{"compound": "In2LuAlSe5S", "space_group": "P1", "method": "HSE06", "computed energy band gap [eV]": 1.60}
{"compound": "palladium ditelluride", "space_group": "P-3m1", "system": "-2.25% uniaxial strain along [0001], other dimensions held", "method": "r²SCAN", "nearest-neighbor distance averaged over all atoms [Å]": 2.715, "shortest bond length from Te to its first coordination sphere [Å]": 2.715, "maximum first-shell Te–neighbour separation r_max [Å]": 2.715}
{"compound": "CSi9", "space_group": "I-4", "method": "PBEsol", "formation energy [eV/atom]": 0.05}
{"compound": "LaYO4", "space_group": "P1", "system": "+4.5% biaxial strain in the (010) plane, other dimensions held", "method": "r²SCAN", "static dielectric constant κ": 21.4}
{"compound": "Ba2PtH4", "space_group": "I4/mmm", "method": "PBEsol", "formation energy [eV/atom]": -0.59}
{"compound": "Zn4SSe2Te", "space_group": "Cm", "method": "SevenNet-0 (machine-learned potential)", "formation energy [eV/atom]": -0.66}
{"compound": "LiTlO2", "space_group": "P3m1", "method": "r²SCAN", "formation energy [eV/atom]": -1.29}
{"compound": "In3Ga4SbAs6", "space_group": "Cm", "method": "PBEsol", "lowest zone-centre optic mode frequency (negative when imaginary) [cm-1]": 34.00}
{"compound": "MnBeZn2O4", "space_group": "I-42m", "system": "-2.4% uniaxial strain along [110], other dimensions held", "method": "CAM-B3LYP", "computed energy band gap [eV]": 5.52}
{"compound": "Pb2CdSn2S5", "space_group": "R-3m", "method": "PET-MAD-S 1.6 (machine-learned potential)", "bulk modulus B0 [GPa]": 59}
{"compound": "ramsdellite-type titania", "system": "at 20 GPa", "measured": "TiO2 (phase not stated) at ambient pressure: band gap 3.2 eV", "method": "HISS", "computed energy band gap [eV]": 4.26}
{"compound": "W2Ru", "space_group": "Cmmm", "method": "r2SCAN+D3(BJ)", "near-Fermi-level density of states (DOS, window half-width ≈ 0.2 eV) [states/eV per atom]": 0.738}
{"compound": "AuBr3", "space_group": "P-1", "system": "at 1.5 GPa", "method": "HSE06+D3", "computed energy band gap [eV]": 1.61}
{"compound": "BaSrMg4Ag6", "space_group": "P6/mmm", "system": "+4.5% biaxial strain in the (10-10) plane", "method": "r²SCAN", "c lattice constant [Å]": 9.282, "ρ [g cm⁻³]": 5.423, "nearest-neighbor distance averaged over all atoms [Å]": 2.965, "shortest bond length from Mg to its first coordination sphere [Å]": 2.832, "maximum first-shell Mg–neighbour separation r_max [Å]": 2.964, "out-of-plane strain normal to (10-10) [%]": -3.049}
{"compound": "chalcopyrite AgGaS2", "space_group": "I-42d", "system": "+2.4% uniaxial strain along [110]", "measured": "unstrained AgGaS2 (I-42d): highest zone-centre phonon 368 cm⁻¹ (a transverse E mode)", "method": "r²SCAN", "remark": "without LO-TO splitting", "maximum zone-center phonon frequency (no LO-TO splitting) [cm-1]": 360}
{"compound": "PbInN", "space_group": "P4/nmm", "method": "r²SCAN", "formation energy [eV/atom]": 0.45}
{"compound": "ordered Mg0.25Zn0.75Te", "space_group": "Pm", "measured": "Mg0.25Zn0.75Te (alloy, F-43m): band gap 2.4 eV (UV-vis-NIR transmittance)", "method": "r2SCAN+D3(BJ)-ATM", "computed direct band gap [eV]": 1.875}
{"compound": "HgB2C8N8", "space_group": "P-3m1", "system": "-1.5% biaxial strain in the (0001) plane", "method": "rVV10", "computed direct band gap [eV]": 4.451}
{"compound": "Mg4CdZnO6", "space_group": "P2/m", "method": "PET-MAD-S 1.6 (machine-learned potential)", "remark": "without LO-TO splitting", "maximum zone-center phonon frequency (no LO-TO splitting) [cm-1]": 623}
{"compound": "K2NaBi", "space_group": "P6_3/mmc", "system": "-2% biaxial strain in the (0001) plane", "method": "r²SCAN", "remark": "without LO-TO splitting", "maximum zone-center phonon frequency (no LO-TO splitting) [cm-1]": 160}
{"compound": "NiPt5Cu4Ga2", "space_group": "C2/m", "method": "HSE06", "formation energy [eV/atom]": -0.45}
{"compound": "BaNi3Ag2", "space_group": "P6/mmm", "system": "on the lattice of BaPt3Ag2", "method": "PBEsol", "computed energy band gap [eV]": 0.00}
{"compound": "SrMgSi", "space_group": "P42/mmc", "method": "SevenNet-0 (machine-learned potential)", "V/N [A^3/atom]": 29.6}
{"compound": "Y2CN2O2", "space_group": "P-3m1", "system": "+1.5% biaxial strain in the (0001) plane", "method": "r²SCAN", "lowest zone-centre optic mode frequency (negative when imaginary) [cm-1]": 121.4, "directionally averaged lattice thermal conductivity κL at 300 K [W/m-K]": 7.600, "lattice thermal conductivity κ⊥ (normal to c) at 300 K [W/m-K]": 8.623, "phonon thermal conductivity along the c-axis at 300 K [W/m-K]": 5.553, "isotopically pure lattice thermal conductivity κ_pure at 300 K, averaged over x, y and z [W/m-K]": 7.602}
{"compound": "CaCrMnP2", "space_group": "I-4m2", "system": "+1.5% biaxial strain in the (100) plane", "method": "vdW-DF2", "magnetic moment [μ_B/atom]": 0.62}
{"compound": "B20 NiSi", "space_group": "P213", "system": "-1% biaxial strain in the (001) plane", "method": "LDA (VWN)", "near-Fermi-level density of states (DOS, window half-width ≈ 0.2 eV) [states/eV per atom]": 0.325}
{"compound": "HfPt2Ga", "space_group": "P63/mmc", "system": "+1.5% biaxial strain in the (11-20) plane", "method": "PET-OMAD-S (machine-learned potential)", "remark": "without LO-TO splitting", "maximum zone-center phonon frequency (no LO-TO splitting) [cm-1]": 220}
{"compound": "Pb5C4Ge", "space_group": "I-4m2", "method": "PBEsol", "formation energy [eV/atom]": 1.29}
{"compound": "In3Al2AsSb4", "space_group": "R3m", "system": "at 1.5 GPa", "method": "M08-HX", "computed direct band gap [eV]": 2.751}
{"compound": "ordered Sn0.5Ge0.5", "space_group": "P-3m1", "system": "at 4 GPa", "method": "r²SCAN", "remark": "doubtful", "c-axis resistivity–mean free path product [10⁻¹⁶ Ω m²]": 67.91}
{"compound": "tungsten diarsenide", "space_group": "C2/m", "method": "CHGNet 0.3.0 (machine-learned potential)", "remark": "without LO-TO splitting", "maximum zone-center phonon frequency (no LO-TO splitting) [cm-1]": 215}
{"compound": "CsNdO2", "space_group": "R-3m", "system": "at 4 GPa", "method": "vdW-DF2", "remark": "without LO-TO splitting", "maximum zone-center phonon frequency (no LO-TO splitting) [cm-1]": 430}